Relaxed structures from a DFT study of ZnSe (F-43m) with Ga on 1.56% of the Zn sites (3.4×10²⁰ cm⁻³); periodic array of neutral dopants, at the undoped r2SCAN lattice

They can include metastable forms, forms that only their symmetry keeps from distorting, and reference structures, such as a clean host or a free molecule. Many lattices were held, and may come from another functional.

A doped cell (1 Ga, 64 Se and 63 Zn atoms), relaxed in r2SCAN on the undoped crystal's lattice:
128
Lattice="0 11.333 11.333 11.333 0 11.333 11.333 11.333 0" pbc="T T T"
Ga 0 0 0
Zn 5.667 5.667 -0.002
Se 1.442 1.442 1.442
Se 4.255 4.255 1.422
Se 7.078 7.078 1.422
Se 9.891 9.891 1.442
Se 7.083 4.25 4.25
Se 4.25 7.083 4.25
Se 4.255 1.422 4.255
Se 1.422 4.255 4.255
Se 9.911 7.078 4.255
Se 7.078 9.911 4.255
Se 12.75 9.916 4.253
Se 9.916 12.75 4.253
Zn 5.667 -0.002 5.667
Zn -0.002 5.667 5.667
Zn 5.667 5.667 5.667
Zn 11.335 5.667 5.667
Zn 8.5 8.5 5.671
Zn 14.169 8.497 5.67
Zn 5.667 11.335 5.667
Zn 11.333 11.333 5.673
Zn 8.497 14.169 5.67
Zn 14.166 14.166 5.671
Se 7.078 1.422 7.078
Se 4.25 4.25 7.083
Se 9.911 4.255 7.078
Se 1.422 7.078 7.078
Se 7.083 7.083 7.083
Se 12.75 7.083 7.083
Se 4.255 9.911 7.078
Se 9.917 9.917 7.084
Se 15.583 9.916 7.083
Se 7.083 12.75 7.083
Se 12.749 12.749 7.084
Se 9.916 15.583 7.083
Zn 8.5 5.671 8.5
Zn 14.169 5.67 8.497
Zn 5.671 8.5 8.5
Zn 11.335 8.5 8.5
Zn 16.996 8.497 8.497
Zn 8.5 11.335 8.5
Zn 14.166 11.332 8.5
Zn 5.67 14.169 8.497
Zn 11.332 14.166 8.5
Zn 16.995 14.166 8.5
Zn 8.497 16.996 8.497
Zn 14.166 16.995 8.5
Se 9.891 1.442 9.891
Se 7.078 4.255 9.911
Se 12.75 4.253 9.916
Se 4.255 7.078 9.911
Se 9.917 7.084 9.917
Se 15.583 7.083 9.916
Se 1.442 9.891 9.891
Se 7.084 9.917 9.917
Se 12.749 9.917 9.917
Se 18.413 9.916 9.916
Se 4.253 12.75 9.916
Se 9.917 12.749 9.917
Se 15.582 12.749 9.917
Se 7.083 15.583 9.916
Se 12.749 15.582 9.917
Se 9.916 18.413 9.916
Zn 5.667 5.667 11.335
Zn 11.333 5.673 11.333
Zn 8.5 8.5 11.335
Zn 14.166 8.5 11.332
Zn 5.673 11.333 11.333
Zn 11.333 11.333 11.333
Zn 16.993 11.333 11.333
Zn 8.5 14.166 11.332
Zn 14.166 14.166 11.335
Zn 19.809 14.19 11.347
Zn 11.333 16.993 11.333
Zn 14.19 19.809 11.347
Se 9.916 4.253 12.75
Se 7.083 7.083 12.75
Se 12.749 7.084 12.749
Se 4.253 9.916 12.75
Se 9.917 9.917 12.749
Se 15.582 9.917 12.749
Se 7.084 12.749 12.749
Se 12.749 12.749 12.749
Se 18.413 12.75 12.75
Se 9.917 15.582 12.749
Se 15.583 15.583 12.75
Se 12.75 18.413 12.75
Zn 8.497 5.67 14.169
Zn 14.166 5.671 14.166
Zn 5.67 8.497 14.169
Zn 11.332 8.5 14.166
Zn 16.995 8.5 14.166
Zn 8.5 11.332 14.166
Zn 14.166 11.335 14.166
Zn 19.809 11.347 14.19
Zn 5.671 14.166 14.166
Zn 11.335 14.166 14.166
Zn 16.996 14.169 14.169
Zn 22.652 14.19 14.19
Zn 8.5 16.995 14.166
Zn 14.169 16.996 14.169
Zn 11.347 19.809 14.19
Zn 14.19 22.652 14.19
Se 9.916 7.083 15.583
Se 7.083 9.916 15.583
Se 12.749 9.917 15.582
Se 9.917 12.749 15.582
Se 15.583 12.75 15.583
Se 12.75 15.583 15.583
Se 18.416 15.583 15.583
Se 15.583 18.416 15.583
Zn 8.497 8.497 16.996
Zn 14.166 8.5 16.995
Zn 11.333 11.333 16.993
Zn 8.5 14.166 16.995
Zn 14.169 14.169 16.996
Zn 17 17 17
Se 9.916 9.916 18.413
Se 12.75 12.75 18.413
Se 15.583 15.583 18.416
Se 18.416 18.416 18.416
Zn 14.19 11.347 19.809
Zn 11.347 14.19 19.809
Zn 22.652 19.809 19.809
Zn 19.809 22.652 19.809
Zn 14.19 14.19 22.652
Zn 19.809 19.809 22.652
